[r²SCAN] orthorhombic HgNi3OF6 in Cmc21: largest spin moment on one atom = 1.750 μB
[HSE06] SnZrS4 in P-3m1: calculated band gap = 1.82 eV
[GFN1-xTB (tight binding)] rock-salt titanium carbide in Fm-3m: shear modulus (Hill average) = 140.1 GPa, Young's modulus (Hill average) = 358.7 GPa, elastic constant C11 = 463.1 GPa, elastic constant C12 = 177.4 GPa, elastic constant C44 = 138.2 GPa, Poisson's ratio (Hill average) = 0.281; vs experiment: shear modulus = 184 GPa, Young's modulus = 451 GPa (NaCl type, 298 K), C11 = 500 GPa (cubic, single crystal, 298 K), C12 = 113 GPa (NaCl structure), C44 = 175 GPa, Poisson's ratio = 0.191
[GGA-PBE] monoclinic MgZn5S6 in Cm: calculated band gap = 2.20 eV